Compound; Symmetry; Case; Method; Remark; Result; observed
Bi1 La1 O6 Ru2; R32; -; revTPSS; -; magnetization M 0.2 μB per atom; -
wurtzite ZnTe; P63mc; -; PET-OMat-S+D3(BJ) (machine-learned potential); -; wavenumber of the lowest-lying optical phonon at the Brillouin zone centre (negative if imaginary) 31.75 1/cm; -
LiCuInS3; Imm2; at 6 GPa; GGA-PBEsol; -; density of electronic states g(E) within roughly 0.2 eV on either side of the Fermi level 0.326 states/eV per atom; -
Ga1 Ge2 Sb1 Se5; P3m1; -; rev-vdW-DF2; -; volume per atom 23 Å³/atom; -
SnGeGaSb3Te8; Pm; -1.2% uniaxial strain along [010]; PBE+D3(BJ); -; volume per atom 29 Å³/atom; -
Ba2 O6 Sn1 Ti1; P4/mmm; +0.75% biaxial strain in the (001) plane; HSE06 hybrid DFT; -; calculated bandgap 3.4 eV; -
ordered In0.25Ga0.75S; P3m1; -; HSE06@PBE; -; calculated smallest direct gap 2.021 eV; -
As2 O5 Si1; Cmc21; -; GGA-PBE; -; volume per atom 15 Å³/atom; -
La5 O9 Sc1; R3; -; GGA-PBEsol; -; electron effective mass m* 1.11 m_0; -
Al2 La1 Lu1 O6; R32; -; r2SCAN+D3(BJ)-ATM; -; E_f -3.6 eV/atom; -
N5 V4 Zr1; Immm; -; r2SCAN meta-GGA; -; density of electronic states g(E) within roughly 0.2 eV on either side of the Fermi level 0.674 states/eV per atom; -
LiPdSn2; Fm-3m; on the lattice of LiPdGa2; MACE-MPA-0 (machine-learned potential); -; wavenumber of the lowest-lying optical phonon at the Brillouin zone centre (negative if imaginary) 180.4 1/cm; -
Cd2 Pb3 Se2 Te3; Cm; on the lattice of Cd2Hg3Se2Te3; B3LYP; -; calculated bandgap 1.4 eV; -
SnSi7; Amm2; -2% biaxial strain in the (001) plane; GFN1-xTB (tight binding); -; "ΔE vs. the undeformed cell 6.989 meV atom⁻¹; mean biaxial stress (tension positive) -2.478 GPa"; -
Mg1 Pb1 S1 Se1; Pmm2; -; GGA-PBEsol; doubtful: the gap is so narrow that the bands may be crossed or inverted; calculated smallest direct gap 0.115 eV; -
Ir1 O8 Ru2 Ti1; P2/m; +1.6% uniaxial strain along [100]; r2SCAN+rVV10; -; density of electronic states g(E) within roughly 0.4 eV on either side of the Fermi level 0.544 states/eV per atom; -
CuBiS2; Pnma; +3% uniaxial strain along [100]; GLLB-SC; -; hole effective mass mh* harmonically averaged over directions 1.663 m_0; -
Co1 Te2 Zn1; P3m1; -0.75% biaxial strain in the (11-20) plane; GGA-PBE; -; volume per atom 27 Å³/atom; -
LaHg2; P6/mmm; -; GGA-PBEsol; -; "crystal density 11.82 g/cc; mean NN distance 3.049 Å; lattice constant a 4.996 Å; lattice parameter c 3.511 Å; avg. NN distance at the Hg site (3 neighbors) 2.884 Å"; a = 4.956, c = 3.637 Å (C32)
TiMoS2Se2; P-6m2; -; GGA-PBE; doubtful: it includes the strain energy of another functional's geometry; E_f -0.9 eV/atom; -
Ga1 Pb1 Ti6; P-6m2; +1% uniaxial strain along [11-20]; GGA-PBE; -; "lattice parameter c 4.735 Å; crystal density 6.645 g/cc; mean NN distance 2.879 Å; shortest bond length from Pb to its first coordination sphere 2.910 Å; maximum first-shell Pb–neighbour separation r_max 2.957 Å; mean strain normal to the load axis -0.417 %"; -
Li2ZrF6; P-31m; +1% biaxial strain in the (0001) plane; GGA-PBEsol; -; "ΔE vs. the undeformed cell 0.618 meV atom⁻¹; mean biaxial stress (tension positive) 0.906 GPa"; -
Hf3Co4Ni2Si6; F222; +1% biaxial strain in the (001) plane; GGA-PBEsol; -; "density of electronic states g(E) within roughly 0.4 eV on either side of the Fermi level 0.634 states/eV per atom; ΔE vs. the undeformed cell 3.194 meV atom⁻¹; mean biaxial stress (tension positive) 3.836 GPa"; -
Ca1 O2 Zn1; P3m1; +2% biaxial strain in the (0001) plane; rigid-ion Morse (force field); -; volume per atom 12 Å³/atom; -
C1 Pb1 Sn1 Ti1; P3m1; -; GGA-PBEsol; -; "density of electronic states g(E) within roughly 0.2 eV on either side of the Fermi level 0.612 states/eV per atom; average vF 2.758 10⁵ m/s"; -
Ti4CrN5; R-3m; at 6 GPa; GGA-PBE; -; volumetric strain -2.111 %; -
O7 Ta1 Y3; Cmme; -; SevenNet-0 (machine-learned potential); -; E_f -3.2 eV/atom; -
NbVO5; Cm; -3.6% biaxial strain in the (001) plane, other dimensions held; GGA-PBEsol; -; "ΔE vs. the undeformed cell 46.40 meV atom⁻¹; mean biaxial stress (tension positive) -16.20 GPa"; -
δ′-Ti2N; -; -; PBE+rVV10L; doubtful: it includes the strain energy of another functional's geometry; E_f -1.4 eV/atom; Ti2N (P42/mnm): formation enthalpy -1.373 eV/atom (handbook value quoted as experimental)
HfZr2TaSi4; Pmmm; -; GGA-PBE; -; density of electronic states g(E) within roughly 0.2 eV on either side of the Fermi level 0.483 states/eV per atom; -
Al2S3; R-3; -; GGA-PBE; -; "crystal density 2.765 g/cc; mean NN distance 2.402 Å; lattice constant a 6.037 Å; lattice parameter c 17.14 Å; avg. NN distance at the Al site (6 neighbors) 2.430 Å"; Al2S3 (wurtzite, P63mc): density 2.55 g/cm³
W3NbS4Te4; Pm; +2.4% biaxial strain in the (010) plane, other dimensions held; r2SCAN+D3(BJ); -; "density of electronic states g(E) within roughly 0.4 eV on either side of the Fermi level 0.336 states/eV per atom; ΔE vs. the undeformed cell 8.321 meV atom⁻¹; mean biaxial stress (tension positive) 2.193 GPa"; -